Simulation summary

HSE06 hybrid DFT gives B2 BrRb a calculated band gap of 5.40 eV. When BrRb (Fm-3m) is measured, the optical gap is 6.6 eV (lowest absorption peak).
r2SCAN+U predicts that CuLuO3 in P2_12_12, #18 has a modulus of elasticity in shear of 71.5 GPa and a Young's modulus E of 187 GPa.